rhombohedral MgSiN₂ [R3m] by MACE-MPA-0 (machine-learned potential) -> mean atomic volume 11 Å3/atom
lead-tin yellow type I (SnPb₂O₄) [P4₂/mbc], -1.2% isotropic strain within the (100) plane by CHGNet 0.3.0 (machine-learned potential) -> strain energy E_s -0.689 meV/atom, mean in-plane normal stress in the tension-positive convention -0.321 GPa
K2NiF4-type TiSr₂O₄, at 15 GPa by HSE -> computed smallest valence-to-conduction band gap at the same k-point 3.685 eV
tetragonal Ag₂NiMn [P4/mmm] by LDA -> mean density of states in a window of roughly ±0.2 eV centred on E_F 0.587 states/eV per atom, avg. Fermi velocity v_F 3.763 10⁵ m/s, spin polarisation of the electronic states near the Fermi level -38.11 %, largest single-site spin moment (m_max) 3.563 μB
tetragonal In₂ZnTe₄ [I-4], at 3 GPa by HSE06@PBE -> computed band gap 1.4 eV [measured: In2ZnTe4 (I-4) at ambient pressure: band gap = 1.4 eV (roughly, a direct gap, at an unstated temperature, by optical absorption)]
tetragonal Sn₂PbBaO₆ [P4/mmm], under uniaxial strain of -0.5% in the [001] direction by GGA-PBE -> mean atomic volume 14 Å3/atom
tetragonal Cu₄MgS₅ [I-4] by r²SCAN -> mean density of states in a window of roughly ±0.2 eV centred on E_F 0.716 states/eV per atom
SnBiSbSe4, sheet by GGA-PBE (remark: without LO-TO splitting) -> highest Γ-point phonon frequency 186 cm^-1
Hf3Se5Te, sheet, -0.8% uniaxial strain along a shortest lattice vector by GGA-PBE -> strain energy E_s 0.565 meV/atom, uniaxial stress as force per unit width (positive for tension) -0.511 N/m
rhombohedral Nb₄HfC₅ [R-3m] by GGA-PBEsol -> density 9.019 g/cm³, avg. NN distance r_NN 2.231 Å, unit-cell parameter a 3.167 Å, c-axis length 38.80 Å, average distance from the Nb site to its 6 nearest neighbors 2.231 Å
monoclinic Ga₅In₂As₇ [Cm], Cm ordering, 38% unlike pairs by PET-MAD-S 1.6 (machine-learned potential) -> total energy with respect to the Cm configuration with 48% unlike-atom pairs 2.930 meV/atom
monoclinic Zn₄SiS₆ [Cc], in the unit cell of Cd₄SiS₆ by PW91 -> computed band gap 1.6 eV
cubic Ru₃Ta [Pm-3m] by MACE-MPA-0 (machine-learned potential) (remark: without LO-TO splitting) -> highest Γ-point phonon frequency 154 cm^-1
4H-SiC, -1% isotropic strain within the (11-20) plane by LDA -> mean atomic volume 10 Å3/atom [measured: unstrained SiC (R3m): volume = 10.36 Å³/atom (diffraction)]
MnSiCO [Cm] by MACE-MPA-0 (machine-learned potential) -> arithmetic mean of the Voigt and Reuss shear moduli 33.08 GPa, Young's modulus (Voigt–Reuss–Hill average) 93.10 GPa, Poisson's ratio (Voigt–Reuss–Hill average) 0.407, v_L (polycrystal) 7.381 km/s, isotropic aggregate V_S 2.923 km/s, Debye temperature Θ_D from the average sound velocity 431.9 K
MgZnO2 [R3m], at 4 GPa by HSE06@PBE -> computed band gap 3.6 eV [measured: Mg0.5Zn0.5O (alloy): band gap = 4.5 eV (film, metastable solid solution)]